Calculated properties

[DFT-LDA] AlAuSeTe (P4/nmm), -1.5% (001) biaxial strain: DOS within ~0.2 eV of EF = 0.228 states/eV per atom
[DFT-LDA] Ag₃Cu₂NiSn₂ (Pmm2): DOS within ~0.2 eV of EF = 0.346 states/eV per atom
[GGA-PBE] CrFe₂PtTi₄ (R3m), in the unit cell of Ti₄CrFe₂Ni (remark: doubtful): DOS within ~0.2 eV of EF = 0.313 states/eV per atom
[WC] Cr₂Ge₆Ti (C222): DOS within ~0.2 eV of EF = 0.458 states/eV per atom, electron spin polarization in an energy window around EF = -2.86 %, maximum local spin moment = 0.920 μ_B
[WC] AgCd (Pm3̄m): DOS within ~0.2 eV of EF = 0.253 states/eV per atom, average band velocity magnitude at EF = 15.17 10⁵ m/s
[GGA-PBEsol] CuFe (P6̄m2), -3% (101̄0) biaxial strain, out-of-plane dimension fixed: DOS within ~0.2 eV of EF = 0.785 states/eV per atom, average band velocity magnitude at EF = 3.869 10⁵ m/s, electron spin polarization in an energy window around EF = -29.68 %, maximum local spin moment = 2.101 μ_B, average of the two in-plane principal stresses (tension taken as positive) = -13.59 GPa [measured: unstrained Fe0.5Cu0.5 (alloy, Fm-3m): ordered moment 2.35 μB (for Fe, low-temperature saturation magnetization)]
[GGA-PBE] C₃PbSi₃Sn (Pmm2): DOS within ~0.2 eV of EF = 0.164 states/eV per atom
[GGA-PBE] CoNi₅Sn₂ (Amm2), pressurized to 5 GPa: DOS within ~0.2 eV of EF = 0.818 states/eV per atom, electron spin polarization in an energy window around EF = -33.04 %, maximum local spin moment = 0.681 μ_B
[GGA-PBEsol] Ta3WN4 (Imm2): DOS within ~0.2 eV of EF = 0.288 states/eV per atom
[r²SCAN] GdIr₂KSe₆ (P4/mmm): DOS within ~0.2 eV of EF = 0.689 states/eV per atom, electron spin polarization in an energy window around EF = -3.05 %
[r²SCAN] HfTa3Si4 (Pmmm): DOS within ~0.2 eV of EF = 0.386 states/eV per atom
[GGA-PBE] Si₄TiVZr₂ (Pmm2): DOS within ~0.2 eV of EF = 0.571 states/eV per atom
[GFN1-xTB (tight binding)] Nb₂Se₅ (I4/mmm) (remark: doubtful: it relaxed to a cell whose proportions differ from the given one's by over 8%): DOS within ~0.2 eV of EF = 0.933 states/eV per atom
[DFT-LDA] manganese aluminum (Pm3̄m): DOS within ~0.2 eV of EF = 1.088 states/eV per atom, average band velocity magnitude at EF = 2.766 10⁵ m/s, electron spin polarization in an energy window around EF = -80.64 %, maximum local spin moment = 1.684 μ_B [measured: MnAl (τ, P4/mmm): ordered moment 1.94 μB (for Mn)]
[GGA-PBE] Pb3Si5 (P1), on the lattice of Sn3Si5: DOS within ~0.2 eV of EF = 0.455 states/eV per atom
[GGA-PBEsol] GaRu₃ (I4/mmm): DOS within ~0.2 eV of EF = 1.175 states/eV per atom, average band velocity magnitude at EF = 3.493 10⁵ m/s
[GGA-PBEsol] hexagonal barium cobaltite: DOS within ~0.2 eV of EF = 0.468 states/eV per atom, electron spin polarization in an energy window around EF = -93.17 %, maximum local spin moment = 0.776 μ_B [measured: ordered moment 0.53 μB (hexagonal, chains of face-sharing CoO6 octahedra, for Co, neutron powder diffraction)]
[PW91] GeN₂Zr (P4/mmm): DOS within ~0.2 eV of EF = 0.389 states/eV per atom, average band velocity magnitude at EF = 6.910 10⁵ m/s
[GGA-PBEsol] GeSiVZr (Pmm2): DOS within ~0.2 eV of EF = 0.540 states/eV per atom
[revPBE] ordered Hf₀.₆Ti₀.₄N (R3̄m): DOS within ~0.2 eV of EF = 0.383 states/eV per atom
[GGA-PBE] PSn₂ (I4₁/amd), +0.75% (001) biaxial strain: DOS within ~0.2 eV of EF = 0.402 states/eV per atom, E(ε) − E(0) = 0.953 meV atom⁻¹, average of the two in-plane principal stresses (tension taken as positive) = 0.834 GPa
[rSCAN] HfNbW2Mo4 (P4/mmm): DOS within ~0.2 eV of EF = 0.565 states/eV per atom
[DFT-LDA] Pd2IrNiGe2 (P-6m2): DOS within ~0.2 eV of EF = 0.501 states/eV per atom
[rev-vdW-DF2] PdPtSi₂ (P2₁/m), -3% (010) biaxial strain, out-of-plane dimension fixed: DOS within ~0.2 eV of EF = 0.204 states/eV per atom
[DFT-LDA] As₂I₂P₂Sn (R3m) (remark: doubtful): DOS within ~0.2 eV of EF = 0.213 states/eV per atom
[GGA-PBE] ordered Hf₀.₅Zr₀.₅C (R3̄m), sheared by +3.38% between the [11̄00] and [112̄0] axes: DOS within ~0.2 eV of EF = 0.149 states/eV per atom, E(ε) − E(0) = 7.950 meV atom⁻¹, shear stress component = 5.817 GPa
[WC] Mo₃N₄Nb (Pm3̄m) (remark: doubtful): DOS within ~0.2 eV of EF = 0.575 states/eV per atom
[GGA-PBEsol] LiOsO3 (R-3c), +3% biaxial strain in the (10-10) plane: DOS within ~0.2 eV of EF = 0.594 states/eV per atom, E(ε) − E(0) = 15.28 meV atom⁻¹, average of the two in-plane principal stresses (tension taken as positive) = 8.324 GPa
[GGA-PBEsol] AlCu (P4/mmm): DOS within ~0.2 eV of EF = 0.323 states/eV per atom, average band velocity magnitude at EF = 9.470 10⁵ m/s
[DFT-LDA] C15 Pd₂Sr: DOS within ~0.2 eV of EF = 0.497 states/eV per atom
[rev-vdW-DF2] HfMoS₄, 2D sheet: DOS within ~0.2 eV of EF = 0.524 states/eV per atom
[optB86b-vdW] ScCu2PS2 (I4/mmm), -3% uniaxial strain along [100], other dimensions held: DOS within ~0.2 eV of EF = 0.701 states/eV per atom